DFT results

* monoclinic copper germanium sulfide, biaxially strained by +1.5% in the (010) plane, cell otherwise fixed: EV93 theoretical bandgap 0.4 eV; vs experimental value: unstrained Cu2GeS3 (Cc): band gap 1.59 eV (exciton photoluminescence)
* Ba2SnGeO6 [P21]: PBEsol theoretical minimum vertical band gap 2.822 eV
* black phosphorus (P), under uniaxial strain of -2.25% in the [100] direction: r2SCAN+D4 electronic density of states near the Fermi level (within about 0.2 eV) 0.015 states/eV per atom, energy relative to the unstrained structure 6.096 meV atom⁻¹, uniaxial tensile stress (negative in compression) -4.475 GPa
* Rh2PdAl [I4/mmm, #139]: PBEsol direction-averaged ρλ 8.763 10⁻¹⁶ Ω m², in-plane ρλ product 7.530 10⁻¹⁶ Ω m², ρ_0λ along c 13.03 10⁻¹⁶ Ω m², ν (Hill average) 0.343, longitudinal sound velocity v_l (polycrystalline) 5.680 km s⁻¹, polycrystalline transverse sound velocity 2.780 km s⁻¹